Computed values

## Ca3SnI2 (P-3m1)
r2SCAN+rVV10 results
volume: 36.6 Å³/atom

## hexagonal ZnTaWN₃ (#186)
r2SCAN+rVV10 results
volume: 10.2 Å³/atom

## monoclinic SnGe₂O₆ (#15)
DFT-r2SCAN results
volume: 13.3 Å³/atom

## zinc blende SnSi
DFT-HSE06 results
volume: 27.2 Å³/atom

## antiperovskite Sr₃SbN
r2SCAN+rVV10 results
volume: 27.5 Å³/atom

## triclinic CuMnF₆ (#2)
r2SCAN+U results
volume: 11.5 Å³/atom

## monoclinic FeRuSi₂ (#4)
DFT-r2SCAN results
volume: 12.3 Å³/atom

## Ca2Ta2O6F (Fd-3m)
DFT-r2SCAN results
volume: 12.5 Å³/atom
expt.: volume = 12.86 Å³/atom (diffraction)

## tetragonal YBiZrO₄Cl₂ (#107)
r2SCAN+rVV10 results
volume: 15.3 Å³/atom

## monoclinic Cs₂RbAg (#11)
DFT-r2SCAN results
volume: 73.3 Å³/atom

## GaSiAsSe (R3m)
DFT-r2SCAN results
volume: 24.8 Å³/atom

## monoclinic (OF₂)(CF₄) (#4)
HSE06+D3 results
volume: 16.4 Å³/atom

## orthorhombic MgZr₂N₃ (#71)
DFT-r2SCAN results
volume: 11.6 Å³/atom

## orthorhombic Lu₂TeS₂ (#71)
r2SCAN+rVV10 results
volume: 27.7 Å³/atom

## tetragonal YNi₂B₂C (#139)
DFT-r2SCAN results
volume: 10.7 Å³/atom

## monoclinic Ca₂(O₂)F₂ (#12)
r2SCAN+rVV10 results
volume: 12.7 Å³/atom

## tetragonal RbNaMgSb (#129)
DFT-r2SCAN results
volume: 36.4 Å³/atom

## Sr3As4 (Fdd2)
r2SCAN+rVV10 results
volume: 28.3 Å³/atom
expt.: volume = 28.30 Å³/atom (diffraction)

## tetragonal LaIr₂Be₂ (#139)
DFT-r2SCAN results
volume: 16.0 Å³/atom

## rhombohedral MgPdCu₃Bi (#160)
DFT-r2SCAN results
volume: 15.8 Å³/atom

## monoclinic Rb₅Cu₅O₈(O₂)₂ (#12)
r2SCAN+U results
volume: 21.9 Å³/atom

## TlSe-type TlInS₂
r2SCAN+rVV10 results
volume: 25.3 Å³/atom
expt.: TlInS2 (P63/mmc): volume = 23.43 Å³/atom (diffraction)

## Ni2SiO4 (Fd-3m)
DFT-r2SCAN results
volume: 9.3 Å³/atom
expt.: volume = 9.30 Å³/atom (296 K, diffraction)

## cubic KTeO₃ (#225)
DFT-r2SCAN results
volume: 13.6 Å³/atom

## Zn4Si (P-3m1), no spin
DFT-r2SCAN results
volume: 14.4 Å³/atom

## In4Se5 (P-3m1)
DFT-r2SCAN results
volume: 25.9 Å³/atom

## monoclinic Ba₂MnO₃ (#15)
r2SCAN+U results
volume: 17.8 Å³/atom
expt.: Ba2MnO3 (Cc): volume = 17.88 Å³/atom (diffraction)

## Ca2Al3O6 (I-43m)
HSEsol results
volume: 16.3 Å³/atom

## YAgP2S6 (P-31c)
HSE06+D3 results
volume: 21.4 Å³/atom

## monoclinic CsSbO₃ (#12)
PBE0 results
volume: 17.8 Å³/atom

## orthorhombic Li₄Al₂Ti₅Nb₄O₂₅ (#36)
DFT-r2SCAN results
volume: 11.4 Å³/atom

## lithiated spinel LiTiO₂, without spin polarization
DFT-r2SCAN results
volume: 9.0 Å³/atom